Calculated properties

Task: estimate the PBEsol result for HfTi$_{2}$ZrO$_{8}$ (space group Pmm2).
Answer: average volume per atom 12.7 Å^3/atom

Task: estimate the PBE result for In$_{3}$Ga$_{3}$P$_{5}$As (space group P3m1) (+4.5% shear strain between [1-100] and [0001]).
Answer: E$_{strained}$ − E$_{unstrained}$ 4.658 meV/atom and tangential stress 1.360 GPa

Task: estimate the PBEsol result for BiVO4 (space group Cmmm).
Answer: ΔE$_{f}$ -1.69 eV atom⁻¹

Task: estimate the PET-MAD-S 1.6 (machine-learned potential) result for ordered In$_{0.75}$Ga$_{0.25}$Se (space group I422) (-1.2% biaxial strain in the (110) plane).
Answer: E$_{strained}$ − E$_{unstrained}$ 1.413 meV/atom and mean biaxial stress (tension positive) -0.717 GPa

Task: estimate the HSE06@PBE result for ZnN$_{2}$H$_{4}$S (space group P2$_{1}$).
Answer: computed lowest direct band-gap energy E$_{dir}$ 4.421 eV

Q: What does PBE+U give for Ni2Ti2O7 (space group C2/m)?
A: The highest spin moment of any atom is 2.120 μ_B.

Task: estimate the SevenNet-l3i5 (machine-learned potential) result for Sn (space group Imma) (remark: doubtful).
Answer: average volume per atom 28.7 Å^3/atom
Measurements on Sn (I41/amd) find a volume of 27.06 Å³/atom (298 K, diffraction).

Q: What does GFN1-xTB (tight binding) give for InGa$_{3}$AlN$_{5}$ (space group Cm) (+3% uniaxial strain along [100], other dimensions held)?
A: The E$_{strained}$ − E$_{unstrained}$ is 6.236 meV/atom and the stress along the uniaxial loading direction (positive for tension) is 4.788 GPa.

Q: What does GFN1-xTB (tight binding) give for VTiCN (space group P4/mmm) (-2% uniaxial strain along [001])?
A: The average volume per atom is 8.7 Å^3/atom.

Task: estimate the PBEsol result for TaAl$_{2}$ (space group P6$_{2}$22) (at 16 GPa).
Answer: average volume per atom 14.9 Å^3/atom

Q: What does PET-OMAD-S (machine-learned potential) give for BaBPF$_{10}$ (space group P-62m) (+0.5% biaxial strain in the (0001) plane)?
A: The E$_{strained}$ − E$_{unstrained}$ is 0.076 meV/atom and the mean biaxial stress (tension positive) is 0.157 GPa.

Q: What does PBEsol give for Ru$_{3}$Ga$_{4}$ (space group C2/m) (-0.5% biaxial strain in the (100) plane)?
A: The lattice parameter a is 11.72 angstrom, the b-axis length is 4.047 angstrom, the c is 5.072 angstrom, the density is 8.564 g/cm³, the mean nearest-neighbor separation is 2.516 angstrom and the smallest first-neighbour distance of gallium is 2.516 angstrom.

Q: What does PBE+D3(BJ) give for BiTaTe$_{4}$ (space group Pmn2$_{1}$) (+1.6% biaxial strain in the (001) plane, other dimensions held)?
A: The mean nearest-neighbor separation is 2.829 angstrom, the smallest first-neighbour distance of tellurium is 2.694 angstrom and the longest center-to-vertex distance in the Te coordination polyhedron is 3.151 angstrom.

Q: What does EAM (force field) give for Fe$_{5}$CoNi$_{4}$ (space group C2/m) (+4.5% shear strain between [010] and [001])?
A: The E$_{strained}$ − E$_{unstrained}$ is 7.692 meV/atom and the tangential stress is 4.823 GPa.

Task: estimate the PBEsol result for a sheet of RuNiCl6.
Answer: conduction band minimum below the vacuum level 5.84 eV

Task: estimate the rev-vdW-DF2 result for a sheet of ZrSn2SSe5 (remark: doubtful).
Answer: VBM depth below vacuum 6.08 eV

Task: estimate the PET-OMat-S (machine-learned potential) result for Hf3Nb4 (space group Fmm2).
Answer: ΔE$_{f}$ 0.09 eV atom⁻¹

Q: What does PBEsol give for HfW$_{2}$TiSi$_{4}$ (space group Pm) (-0.5% biaxial strain in the (001) plane)?
A: The average volume per atom is 14.8 Å^3/atom.

Q: What does PBEsol give for 2H-Ge (at 4.5 GPa)?
A: The lattice parameter a is 3.918 angstrom, the c is 6.461 angstrom, the density is 5.616 g/cm³, the mean nearest-neighbor separation is 2.404 angstrom, the smallest first-neighbour distance of germanium is 2.404 angstrom and the longest center-to-vertex distance in the Ge coordination polyhedron is 2.417 angstrom.
Experimentally, Ge (P63/mmc) has a = 3.986, c = 6.577 Å (nanostructure, synchrotron X-ray diffraction). Experimentally, Ge (α, Fd-3m) at ambient pressure has a density of 5.32 g/cm³.

Task: estimate the PBE+D3(BJ)-ATM result for rock-salt TiN (space group Fm-3m) (-0.75% biaxial strain in the (001) plane).
Answer: average volume per atom 9.2 Å^3/atom
Measurements on unstrained TiN (Fm-3m) find a volume of 9.49 Å³/atom (diffraction).

Task: estimate the PBEsol result for V$_{2}$Se$_{5}$ (space group I4/mmm).
Answer: ΔE$_{f}$ -0.15 eV atom⁻¹

Q: What does PET-MAD-S 1.6 (machine-learned potential) give for YAg (space group Cmcm)?
A: The average volume per atom is 24.7 Å^3/atom.
Experiment gives YAg (Pm-3m) a volume of 23.52 Å³/atom (diffraction).

Task: estimate the PBEsol result for Cs$_{2}$CrCl$_{4}$ (space group I4/mmm) (+1% biaxial strain in the (001) plane).
Answer: lattice parameter a 5.084 angstrom, c 16.38 angstrom, density 3.605 g/cm³, mean nearest-neighbor separation 2.735 angstrom, smallest first-neighbour distance of chromium 2.394 angstrom and longest center-to-vertex distance in the Cr coordination polyhedron 2.542 angstrom
Experiment gives unstrained Cs2CrCl4 (tetragonal, I4/mmm) a = 5.215, c = 16.46 Å.

Q: What does PBE give for HfZrSi2O8 (space group I-4m2) (+1.6% biaxial strain in the (001) plane, other dimensions held)?
A: The E$_{strained}$ − E$_{unstrained}$ is 7.289 meV/atom and the mean biaxial stress (tension positive) is 6.279 GPa.

Q: What does PBEsol give for MgZrO3 (space group Cmcm)?
A: The density is 4.580 g/cm³, the mean nearest-neighbor separation is 2.062 angstrom, the lattice parameter a is 7.841 angstrom, the b-axis length is 7.764 angstrom, the c is 7.791 angstrom and the mean distance between the Mg site and its first-shell neighbors is 2.477 angstrom.

Q: What does PBE give for a free-standing 2D crystal of PbS (remark: doubtful)?
A: The conduction band minimum below the vacuum level is 4.79 eV.

Task: estimate the LDA result for alpha-Ti (space group P63/mmc) (-2.4% biaxial strain in the (0001) plane) (remark: without LO-TO splitting).
Answer: highest Γ-point phonon frequency 221 1/cm

Task: estimate the PET-OMat-S (machine-learned potential) result for YbCrMnBi$_{2}$ (space group P3m1) (+2% biaxial strain in the (0001) plane) (remark: doubtful: it relaxed to a cell whose proportions differ from the given one's by over 8%).
Answer: average volume per atom 26.8 Å^3/atom

Task: estimate the WC result for La2NiIn5Ga5 (space group I-4m2) (-1.6% biaxial strain in the (001) plane).
Answer: DOS within ~0.4 eV of E$_{F}$ 0.395 states/eV per atom

Task: estimate the PBEsol result for Ni$_{2}$CuSn (space group F-43m).
Answer: average volume per atom 12.9 Å^3/atom
As measured, Ni2CuSn (Fm-3m) has a volume of 13.05 Å³/atom (diffraction).

Q: What does r2SCAN give for RbO$_{3}$Cl (space group R3m) (remark: doubtful)?
A: The c is 8.121 angstrom.
Measurements on it find a = 6.092, c = 8.129 Å (KBrO3 type).

Task: estimate the PBEsol result for Sr2HfRuO6 (space group I4/m).
Answer: DOS within ~0.2 eV of E$_{F}$ 0.281 states/eV per atom, DOS spin polarization near E$_{F}$ -95.23 % and highest spin moment of any atom 1.384 μ_B